ScCu2AlO4 (#149) / SevenNet-0 (machine-learned potential) / bulk modulus: 138 GPa
MgO (Fm-3m), +1.5% uniaxial strain along [110] / DFT (PBE) / volume: 9.7 Å³/atom [experiment: unstrained MgO (Fm-3m): volume 9.34 Å³/atom (296 K, diffraction)]
Bi2RuFeO6 (#12), pressure: 3 GPa / MACE-MPA-0 (machine-learned potential) / volume: 12.7 Å³/atom
LiCa2Mg (#225) / DFT (PBE) / density of states within about 0.2 eV of the Fermi level: 1.101 states/eV per atom / mean Fermi velocity: 4.399 10⁵ m/s